First-principles data

We ran PET-MAD-S 1.6 (machine-learned potential) on RePtS2Te2 [Imm2] and found that its bulk modulus B_0 is 44 GPa. We ran rev-vdW-DF2 on L12 LaSn3 [Pm-3m] and found that its bulk modulus B_0 is 52 GPa. As measured, LaSn3 (Pm-3m) has a bulk modulus of 51.5 GPa (295 K, from elastic constants of the neutron phonon dispersion). We ran PBE+D3(BJ) on Al4As3P [P-43m] and found that its bulk modulus B_0 is 76 GPa. We ran PET-OMat-S (machine-learned potential) on Ni2GeSi [P21] and found that its bulk modulus B_0 is 145 GPa. When Al3SbAs2 [Cmc21] is calculated with GGA-PBEsol, the bulk modulus B_0 is 65 GPa. We ran MACE-MPA-0 (machine-learned potential) on ScInGa2O6 [R3] and found that its bulk modulus B_0 is 159 GPa. When rock-salt tantalum(IV) carbide is calculated with PET-OMAD-S (machine-learned potential), the bulk modulus B_0 is 307 GPa. Experimentally, it has a bulk modulus of 330 GPa. We ran SevenNet-l3i5 (machine-learned potential) on Y4In3Cu [Im-3m] and found that its bulk modulus B_0 is 61 GPa. We ran GGA-PBEsol on L12 CuPt3 [Pm-3m] and found that its bulk modulus B_0 is 261 GPa. We ran MACE-MPA-0+D3(BJ) (machine-learned potential) on Ti4Ni4SiGe3 [P-43m] and found that its bulk modulus B_0 is 152 GPa. We ran GGA-PBEsol on LaBiPb2 [P4/mmm] and found that its bulk modulus B_0 is 56 GPa. When In2ClBr [Amm2] is calculated with rev-vdW-DF2, the bulk modulus B_0 is 18 GPa. We ran GGA-PBEsol on MgCdSi2As4 [I-4] and found that its bulk modulus B_0 is 65 GPa. When InGaS3 [R32] is calculated with SevenNet-l3i5 (machine-learned potential), the bulk modulus B_0 is 77 GPa. We ran SevenNet-0 (machine-learned potential) on Nb3Bi [Pm-3n] and found that its bulk modulus B_0 is 122 GPa. We ran GGA-PBEsol on InAlNSb [P3m1] and found that its bulk modulus B_0 is 69 GPa.